DFT results

Task: estimate the DFT (PBEsol) result for Cs2ClBr (P4/mmm, tetragonal) ((001) biaxial strain, ε = +2.4%).
Answer: ε⊥ (normal to the (001) plane) -1.066 %

Q: What does SevenNet-l3i5 (machine-learned potential) give for a sheet of Sb2STe2 (biaxial strain ε∥ = +0.75%) (remark: without LO-TO splitting)?
A: The highest-frequency Γ mode without LO–TO splitting is 237 cm^-1.

Q: What does PBE+D3(BJ) give for the aluminum tantalum chloride AlTaCl8 (P2, monoclinic)?
A: The formation energy per atom is -1.5 eV atom⁻¹.

Q: What does PET-OMAD-S (machine-learned potential) give for the tantalum palladium germanide TaPdGe (P4/nmm, tetragonal)?
A: The formation energy per atom is -0.3 eV atom⁻¹.

Task: estimate the rev-vdW-DF2 result for SnGeSTe (R3m, rhombohedral) ((0001) biaxial strain, ε = -3.6%) (remark: doubtful: the gap is so narrow that the bands may be crossed or inverted).
Answer: theoretical minimum vertical band gap 0.350 eV

Task: estimate the PBE0 result for In4AlP4Bi (Cm, monoclinic).
Answer: theoretical bandgap 0.6 eV

Task: estimate the DFT (PBEsol) result for the titanium aluminum oxide TiAlO3 (R3c, rhombohedral).
Answer: density of states N(E) averaged over approximately EF ± 0.2 eV 0.540 states/eV per atom, spin polarisation near the Fermi level 99.74 % and largest on-site spin moment 0.682 μB

Q: What does PBEsol+D3(BJ) give for GaAlN2 (Cm) (Cm order with 50% unlike pairs) (remark: doubtful: it includes the strain energy of another functional's geometry)?
A: The formation energy per atom is -1.0 eV atom⁻¹.

Task: estimate the GFN1-xTB (tight binding) result for GeSi2N4 (Pm, monoclinic).
Answer: direction-averaged hole mass mh (harmonic mean) 1.974 m₀

Task: estimate the DFT (PBEsol) result for TaSiC2 (P3m1, trigonal) (12% unlike-species pairs, P3m1 ordering).
Answer: crystal density 7.966 g/cm3, average nearest-neighbor distance ⟨dNN⟩ 1.962 Å, lattice parameter a 3.210 Å and c 21.78 Å

Task: estimate the rev-vdW-DF2 result for Ge2SSe (Pmn21, orthorhombic) (biaxially strained by +1.6% in the (010) plane, cell otherwise fixed) (remark: doubtful).
Answer: effective mass of electrons 0.30 m₀

Q: What does DFT (PBEsol) give for CdMnO2 (Pmmm)?
A: The density of states N(E) averaged over approximately EF ± 0.4 eV is 0.065 states/eV per atom and the largest on-site spin moment is 4.391 μB.

Q: What does DFT (PBE) give for Pb2ZrTiO6 (P4mm)?
A: The theoretical bandgap is 1.8 eV.

Task: estimate the vdW-DF-cx result for Ta2NbPAs2 (Pm).
Answer: theoretical bandgap 0.0 eV

Task: estimate the DFT (PBE) result for a sheet of HfSeTe (biaxial strain ε∥ = +1.2%).
Answer: strain energy per atom 1.915 meV/atom and avg. in-plane σ2D (tension > 0) 0.724 N/m

Q: What does DFT (PBE) give for the indium gallium selenide InGaSe3 (R3c, rhombohedral) (using the InGaS3 cell parameters)?
A: The average nearest-neighbor distance ⟨dNN⟩ is 2.462 Å and the mean distance d_avg of the 4 nearest atoms from the Se site is 2.589 Å.

Q: What does DFT-LDA give for wurtzite magnesia ((11-20) biaxial strain, ε = +1%)?
A: The effective mass of electrons is 0.34 m₀.

Q: What does rev-vdW-DF2 give for Al2CTe (R3m) (+3% shear strain between [1-100] and [0001])?
A: The theoretical bandgap is 0.0 eV.

Q: What does r2SCAN meta-GGA give for spinel zinc chromite ((001) biaxial strain, ε = +2.4%) (remark: not the ground state)?
A: The volume is 11 Å³ per atom.
In the lab, unstrained ZnCr2O4 (Fd-3m) shows a volume of 10.32 Å³/atom (298 K, diffraction).

Q: What does PBE0@PBE give for GeSi5 (Imm2, orthorhombic)?
A: The theoretical bandgap is 1.7 eV.

Task: estimate the DFT (PBEsol) result for a sheet of tin tantalum vanadium sulfide SnTaVS6.
Answer: density of states N(E) averaged over approximately EF ± 0.2 eV 0.538 states/eV per atom, spin polarisation near the Fermi level 66.23 % and largest on-site spin moment 1.010 μB

Q: What does rev-vdW-DF2 give for Ge3Si13 (Cm, monoclinic) (-2% strain applied along the [100] axis)?
A: The theoretical bandgap is 0.4 eV.

Q: What does DFT (PBE) give for calcite-type VBO3 (R-3c) (+1.2% biaxial strain in the (0001) plane)?
A: The density of states N(E) averaged over approximately EF ± 0.2 eV is 0.405 states/eV per atom, the spin polarisation near the Fermi level is 100 % and the largest on-site spin moment is 1.913 μB.

Task: estimate the DFT (PBE) result for silicon-XII (under 7.5 GPa pressure) (remark: without LO-TO splitting).
Answer: highest-frequency Γ mode without LO–TO splitting 521 cm^-1
Measurements on Si (Fd-3m) at ambient pressure find a highest zone-centre phonon of 521 cm⁻¹ (at room temperature, by Raman spectroscopy).